DFT results

Compound; Symmetry; System; Functional; Remark; Computed band gap Eg [eV]; experiment
Lu3CuSiS7; P6_3, #173; -; r²SCANh; -; 3.1; -
NaPr2RuO6; P21/c; -; HSE06; 4f levels left out; 2.8; -
TlAuS2; C2/c, #15; -; HSE06; -; 1.4; -
Bi2PoO2; I4/mmm, #139; -; HSE06; -; 0.0; -
NaAlSeCl2; Ima2, #46; -; HSE06; -; 4.5; -
WFe2Co3Al4; R-3m; -; r2SCAN; -; 0.0; -
half-Heusler TaRhSn; -; start: r²SCAN; GW (G0W0 from r²SCAN); -; 1.4; -
Pb2YF7; P1, #1; -; r²SCANh; -; 5.8; -
Cs3La2Cl9; P-3m1; -; HSE06; -; 5.9; -
BeGaBS4; I-4, #82; -; HSEsol; -; 3.6; -
LiCo(CN2)2; Pnnm, #58; -; HSE06; -; 2.6; -
TlSrIO6; P-6c2, #188; -; HSE06; -; 3.1; -
BaGeH3; C2/m; -; HSE06; -; 1.9; -
UAu2Bi7; P-3m1, #164; -; r2SCAN; -; 0.0; -
Ba2Sr2As2Te; R-3m, #166; -; G0W0 with spin-orbit coupling; -; 2.5; -
BeGeN2; P-4m2, #115; -; HSE06; -; 4.3; BeGeN2 (Pmc21): band gap = 4.9 eV (powder, diffuse reflectance)
LaFe2Ni3; Cmmm; -; r2SCAN; -; 0.0; -
NaInS2; R-3m, #166; -; DD-r²SCANH with spin-orbit coupling; -; 3.4; band gap = 2.3 eV
TaSe2; Imm2; -; PBE; -; 0.0; TaSe2 (2H, P63/mmc): band gap = 0 eV (a metal, no gap)
TlZnCl3; Pnma, #62; -; r2SCAN; -; 3.4; -
Mg2SeI2; Ibam; -; HSE06; -; 3.1; -
BaZn3SnN4; Cm, #8; -; HSE06; -; 1.5; -
RbIn5S8; C2/m, #12; -; r²SCANh; -; 2.5; -
VMnSi4; Cmmm, #65; -; r2SCAN; -; 0.0; -